Computed values

| Crystal | Space group | System | experimental value | Functional | Remark | Result |
|---|---|---|---|---|---|---|
| ordered AlAs0.5Sb0.5 | #156 | - | - | LDA | without LO-TO splitting | highest Γ-point phonon frequency 362 cm⁻¹ |
| W3GeSi5 | #8 | uniaxially strained by -1.5% along [010] | - | r2SCAN | - | elastic strain energy 4.597 meV atom⁻¹; uniaxial normal stress (compression negative) -7.211 GPa |
| Ba3Al2Pb2 | #71 | - | - | PBEsol | - | formation energy -0.4 eV per atom |
| β-germanium nitride | #176 | ε_biax = +2.4% in the (0001) plane, all other strains zero | - | PBEsol | - | mean in-plane stress (negative in compression) 10.04 GPa |
| D019 Ti3In | - | - | - | PBE | doubtful | electronic density of states near the Fermi level (within about 0.2 eV) 0.868 states/eV per atom |
| WSeTe | - | two-dimensional (2D) nanosheet | - | PBE | without LO-TO splitting | highest Γ-point phonon frequency 273 cm⁻¹ |
| MnTe | P63/mmc | - | ordered moment 4.62 μB (for Mn, at 2 K, by neutron diffraction, on a single crystal) | PBEsol | - | Fermi velocity averaged over the Fermi surface 3.235 10⁵ m/s; largest local spin magnetic moment μ_spin 3.573 Bohr magnetons |
| LiZnB2 | #187 | at a pressure of 4 GPa | - | PBE | - | cell volume per atom 10 Å³/atom |
| MgZnW2O8 | P2 | -1% uniaxial strain along [001] | - | PBEsol | - | harmonic average of the effective mass of holes over crystal directions 2.401 m₀; elastic strain energy 0.785 meV atom⁻¹; uniaxial normal stress (compression negative) -2.119 GPa |
| B2PN | - | two-dimensional (2D) nanosheet, +3% in-plane biaxial strain | - | MACE-MPA-0 (machine-learned potential) | doubtful: it relaxed to a cell whose proportions differ from the given one's by over 8% | min. optical phonon freq. at Γ (imag. as negative) 142.9 cm⁻¹ |
| InGa3SeS3 | P3m1 | +1.6% biaxial strain in the (0001) plane, other dimensions held | - | optB88-vdW | - | theoretical electronic band gap 0.5 eV |
| NbWO4 | #65 | +1% (001) biaxial strain | - | PBE | - | min. optical phonon freq. at Γ (imag. as negative) 144.6 cm⁻¹ |
| ZrMo2ReS8 | #156 | -1.2% (0001) biaxial strain | - | GFN1-xTB (tight binding) | doubtful: it relaxed to a cell whose proportions differ from the given one's by over 8% | theoretical electronic band gap 0.0 eV |
| KTiS2 | #166 | - | - | PBE | - | lattice parameter a 3.659 Å; c-axis length 21.89 Å; crystal density 2.965 g/cm³; mean nearest-neighbor separation 2.666 Å |
| Cu3Sn | Pmmn | +1.6% biaxial strain in the (001) plane | - | PBE+D3(BJ) | - | electronic density of states near the Fermi level (within about 0.2 eV) 0.260 states/eV per atom |
| anti-CdI2-type silver subfluoride | - | - | - | PBE | - | electronic density of states near the Fermi level (within about 0.2 eV) 0.127 states/eV per atom |
| HfCoNiSi2 | I-4m2 | +2.4% biaxial strain in the (001) plane | - | vdW-DF-cx | - | electronic density of states near the Fermi level (within about 0.2 eV) 0.823 states/eV per atom |
| Mg3HgS4 | P3m1 | on the lattice of Cd3HgS4 | - | r2SCAN | - | harmonic average of the effective mass of holes over crystal directions 0.501 m₀ |
| CrSi2 (chromium disilicide) | #225 | - | - | PBE | - | electronic density of states near the Fermi level (within about 0.2 eV) 0.536 states/eV per atom; Fermi velocity averaged over the Fermi surface 5.737 10⁵ m/s; spin polarisation in the vicinity of the Fermi level 0.03 %; largest local spin magnetic moment μ_spin 2.963 Bohr magnetons; energy relative to the P6222 phase 484.6 meV atom⁻¹ |
| MnCoP | #62 | - | volume 11.68 Å³/atom (diffraction) | PBEsol | - | cell volume per atom 11 Å³/atom |
| Ba2FeNbO6 (barium iron niobate) | #123 | +0.8% (001) biaxial strain | - | PBEsol | - | lattice parameter a 4.026 Å; c-axis length 8.198 Å; crystal density 6.489 g/cm³; mean nearest-neighbor separation 2.145 Å; distance from oxygen to the closest atom in its first coordination shell 1.955 Å; distance from oxygen to the furthest atom in its first coordination sphere 2.144 Å |
| PbSn2O3 | #129 | uniaxially strained by +0.75% along [001] | - | LDA | - | theoretical electronic band gap 0.4 eV |
| ordered Ta0.2Nb0.8N | #38 | +2.25% (001) biaxial strain | - | r2SCAN | - | distance from nitrogen to the furthest atom in its first coordination sphere 2.277 Å; εzz (z normal to the (001) plane) -1.175 % |
| In2TeO | #46 | - | - | r2SCAN | - | cell volume per atom 30 Å³/atom |
| Lu2CdS4 | Fd-3m | - | - | LDA | - | harmonic average of the effective mass of holes over crystal directions 0.398 m₀ |
| CoCrS2Br2 | - | two-dimensional (2D) nanosheet, -0.8% in-plane biaxial strain | - | PBEsol | doubtful | electron work function 5.5 eV |
| Fe3Co4 | #166 | uniaxially strained by +2.4% along [11-20] | - | LDA | - | cell volume per atom 10 Å³/atom |
| Al3PAs2 | I-4m2 | - | - | r2SCAN0 | - | theoretical electronic band gap 3.0 eV |
| GeSSe | - | sheet | - | PBEsol | - | mean nearest-neighbor separation 2.464 Å; thickness excluding van der Waals radii 2.892 Å; lattice parameter a 3.486 Å; average of the 6 shortest interatomic distances from the Ge site 2.479 Å |
| PtSiCSn | R3m | - | - | rev-vdW-DF2 | - | crystal density 9.535 g/cm³; mean nearest-neighbor separation 2.103 Å; lattice parameter a 3.117 Å; c-axis length 21.98 Å; average of the 7 shortest interatomic distances from the Pt site 2.861 Å |
| Heusler Ni2ZnGe | - | at a pressure of 6 GPa | - | r2SCAN | - | electronic density of states near the Fermi level (within about 0.2 eV) 0.423 states/eV per atom; Fermi velocity averaged over the Fermi surface 7.097 10⁵ m/s |
| CSi2 | #156 | - | - | LDA | - | electronic density of states near the Fermi level (within about 0.4 eV) 0.204 states/eV per atom |